According to HSE06, Pb3STeSe (space group C2/m) (biaxial ε∥ = -2.4%, (100) plane) has a largest Pb–ligand distance in the first coordination shell of 3.181 angstrom and a lattice strain Δd/d0 of the (100) planes of 2.551 %.
At the MACE-MPA-0 (machine-learned potential) level, CsGa5S8 (space group C2/m) (remark: doubtful: it relaxed to a cell whose proportions differ from the given one's by over 8%) shows a Hill shear modulus of 10.15 GPa, an aggregate Young's modulus Y (VRH) of 24.64 GPa, a Poisson's ratio (Hill) of 0.214, a longitudinal sound speed in the polycrystalline material of 2.883 km s⁻¹, a transverse sound velocity vt of the polycrystalline aggregate of 1.739 km s⁻¹ and an elastic-constant Debye temperature TD of 193.0 K.
According to SevenNet-0+D3(BJ) (machine-learned potential), Cs2Ca2H2Cl3F (space group Cmme) has a compression modulus of 30 GPa.
According to PBEsol, HfO2 (hafnium oxide) (space group Pmn2_1) (under +3.38% shear between [100] and [010]) has a total energy per atom referenced to zero strain of 3.606 meV per atom and a shearing stress (τ) of 3.077 GPa.
At the mTASK level, Pd3Te8 (space group R-3) (+2.4% [0001] uniaxial strain) shows a D(E) averaged from about 0.4 eV below to about 0.4 eV above EF of 0.469 states/eV per atom.
At the PBEsol level, Na2CdSiS4 (space group I-42m) shows an E_f of -0.88 eV atom⁻¹.
According to r2SCAN, NaUSe4 (space group R-3m) has an atomic volume of 26.1 Å³ per atom.
According to r2SCAN+D3(BJ), PICl6 (space group P-42_1m) (4 GPa) has a median of the energy distribution of optical transitions of 8.084 eV.
At the HSEsol level, SnO (tin monoxide) (space group Pmn2_1) (under +1.8% shear between [001] and [010]) shows a calculated band-gap energy of 2.00 eV. When unstrained SnO (P4/nmm) is measured, the band gap is 0.7 eV.
According to r2SCAN, Pb2SnCdTe4 (space group R3m) (R3m order with 30% unlike pairs) has an electron effective mass m* of 0.13 m_e.
According to r2SCAN, Cs3VO4 (cesium orthovanadate) (space group Imm2) has an electron effective mass m* of 0.77 m_e.
At the LDA (VWN) level, cubic Laves phase LaNi2 shows a D(E) averaged from about 0.2 eV below to about 0.2 eV above EF of 0.593 states/eV per atom.
At the HSE06 level, Au7In2Ga2 (space group C2/m) (ε_biax = -1.5% in the (001) plane, all other strains zero) shows a calculated band-gap energy of 0.00 eV.
At the r2SCAN level, CoGa2O6 (space group Pnnm) (on the lattice of IrGa2O6) shows a net magnetization of 0.33 μ_B/atom.
At the r2SCAN level, α-UH2O4 (biaxial ε∥ = +1%, (100) plane) shows a unit-cell parameter a of 4.212 angstrom, a unit-cell parameter b of 10.41 angstrom, a lattice parameter c of 6.967 angstrom, a calculated density of 6.606 g/cc, a mean distance to the closest neighbouring atom of 1.323 angstrom and a lattice strain Δd/d0 of the (100) planes of -0.440 %. In experiments on UH2O4 (Cmce), a = 4.242, b = 10.302, c = 6.868 Å (single crystal, single-crystal X-ray diffraction, on the paper's own axes). In experiments on unstrained UH2O4 (α, Cmce), the density is 6.73 g/cm³.
According to r2SCAN, Hf3Ga5 (space group Pmmm) has an atomic volume of 17.5 Å³ per atom.
At the PET-OMAD-S (machine-learned potential) level, Pb4SnSTe4 (space group R-3m) shows a lowest zone-centre optic mode frequency (negative when imaginary) of 31.29 cm⁻¹.
At the rVV10 level, MoNbS4 (space group Pmma) shows a compression modulus of 54 GPa.
At the r2SCAN level, Ti3WRu3Co (space group P4mm) shows a second-order elastic constant C13 of 160.4 GPa, a second-order elastic constant C33 of 379.2 GPa, a second-order elastic constant C44 of 106.1 GPa, a max. atomic spin moment ms of 1.753 Bohr magnetons, a Poisson's ratio (Hill) of 0.293 and a longitudinal sound speed in the polycrystalline material of 6.175 km s⁻¹.
At the PBEsol level, FeCo4Ga (space group C2/m) shows an atomic volume of 11.0 Å³ per atom.
According to r2SCAN, SrCu2AsF8 (space group P-1) has a net magnetization of 0.08 μ_B/atom.
At the rVV10 level, tetragonal CHN (1 GPa) (remark: doubtful) shows a harmonic mean of the directional hole effective masses of 2.363 m_e.
At the LDA level, SiH4 (silane) (space group I-43m) shows an atomic volume of 10.9 Å³ per atom.
According to PBEsol, Co2Nb3Ge4 (space group C2/m) has a calculated density of 8.570 g/cc, a mean distance to the closest neighbouring atom of 2.386 angstrom, a unit-cell parameter a of 9.874 angstrom, a unit-cell parameter b of 3.888 angstrom, a lattice parameter c of 7.429 angstrom and a β (conventional cell) of 111.0 degrees.